First-principles data

sulfur (P4$_1$2$_1$2), P = 4 GPa | LDA (remark: doubtful: it includes the strain energy of another functional's geometry) | relative enthalpy ΔH vs. the P42/mnm polymorph -7.40 meV atom⁻¹
TeSe$_3$O (P1) | PBEsol | average electron effective mass 0.78 m₀
ordered ZnGa$_{0.5}$Al$_{0.5}$ (C2/m), (001) plane strained biaxially by +1.2% | r²SCAN | V/N 15.6 Å^3/atom
TlCrF6 (R-3), -0.75% biaxial strain in the (0001) plane | SOGGA11-X | largest local magnetic moment (spin contribution) 2.862 μ_B
monoclinic benzene (C$_6$H$_6$) | mBEEF | average electron effective mass 1.66 m₀
ZnAl2O4 spinel (Fd-3m) | MN12-SX | calculated E$_g$ 5.97 eV
MgScCuZn (P$\bar{4}$3m) | PBEsol | formation energy from the elements -0.20 eV/atom
CO2-III (Cmce), at 6 GPa | r2SCAN+D3(BJ) | V/N 10.8 Å^3/atom [expt.: CO2 (Pa-3) at ambient pressure: volume 14.82 Å³/atom (150 K, diffraction)]
HfVS$_4$ (C2/m) | LDA | DOS near E$_F$ (about ±0.2 eV) 0.587 states/eV per atom | spin polarization ratio near the Fermi energy 75.22 % | largest local magnetic moment (spin contribution) 0.872 μ_B
SrMoCO2 (P4/mmm) | SOGGA | V/N 12.7 Å^3/atom
BaIrSiO6 (P312) | PET-OMat-S (machine-learned potential) | V/N 14.4 Å^3/atom
chalcopyrite copper gallium sulfide, (110) plane strained biaxially by -2.4% | r²SCAN | calculated E$_g$ 1.40 eV [expt.: unstrained CuGaS2 (chalcopyrite, I-42d): band gap 2.43 eV]
ordered Ge$_{2.5}$Si$_{2.5}$C$_2$ (R3m), P = 6 GPa | r²SCAN | volume change -5.698 %
V$_2$Mn$_3$CoSi$_2$ (R3m) | MACE-MPA-0 (machine-learned potential) | elastic stiffness constant C$_{44}$ 104.7 GPa | ν$_{VRH}$ 0.302 | longitudinal sound velocity v$_l$ (polycrystalline) 7.462 km s⁻¹ | polycrystalline transverse sound velocity 3.975 km s⁻¹ | Debye characteristic temperature from elastic data 589.8 K
CsRb$_2$Ag$_3$As$_2$ (R$\bar{3}$m) | PBEsol | average electron effective mass 0.28 m₀
Cu$_5$Co$_7$ (P3m1), at the lattice parameters of Rh$_5$Co$_7$ | TM | net spin moment 0.96 μ_B/atom
FeCo8 (I4/mmm), -1% uniaxial strain along [110] | PBEsol | V/N 10.5 Å^3/atom
Pt$_2$Cu$_3$ (I4/mmm) | optB88-vdW | DOS near E$_F$ (about ±0.2 eV) 0.516 states/eV per atom
NbW$_2$ (Fd$\bar{3}$m), at the lattice parameters of ZrW$_2$ | PBEsol | bulk modulus K 205 GPa
Mg7S2Se2Te3 (R3m) | r²SCAN | directional harmonic mean hole mass ⟨1/m$_h$*⟩⁻¹ 0.555 m₀
BaLaO6I (P312) | TASK | average electron effective mass 1.09 m₀
chlorogermane (Cmc2$_1$), at the lattice parameters of SiH$_3$Cl | TASK | average electron effective mass 0.77 m₀
CaBi$_2$TiO$_6$ (R3), P = 16 GPa | HSE06+BSE | refractive index n at 589 nm with electron-hole interaction 2.759
La$_4$Sc$_2$O (I4/mmm) | mBEEF | formation energy from the elements -0.64 eV/atom
Ni$_2$AgSn (Amm2) | r²SCAN | formation energy from the elements 0.07 eV/atom
V$_5$Cr$_3$ (P4/mmm) | PET-OMat-S (machine-learned potential) | softest optical mode frequency at q = 0 (negative if unstable) 38.61 cm⁻¹
Hf$_2$Ti$_2$Cr$_3$N$_7$ (R3m) | TM | DOS near E$_F$ (about ±0.4 eV) 0.283 states/eV per atom | spin polarization ratio near the Fermi energy -39.64 % | largest local magnetic moment (spin contribution) 2.242 μ_B
TiPdGe (P$\bar{6}$2m), [1$\bar{1}$00] axis strained by +2%, remaining dimensions unchanged | r²SCAN | ⟨d$_{NN}$⟩ 2.572 Å | shortest Ge nearest-neighbour distance 2.488 Å | longest Ge bond length in the first coordination shell 2.751 Å
BeCd3TeS3 (Amm2) | PBEsol (remark: doubtful) | average ε$_∞$ 6.833 | orientationally averaged refractive index in the long-wavelength limit 2.614
Ti4GeC2P (P-6m2), +1% uniaxial strain along [11-20] | LAK | calculated E$_g$ 0.00 eV
Sc$_3$As$_2$S (P6$_3$/mmc) | SCAN+rVV10 | DOS near E$_F$ (about ±0.4 eV) 0.329 states/eV per atom
Li$_2$InBS$_4$ (I$\bar{4}$) | optPBE-vdW | formation energy from the elements -0.99 eV/atom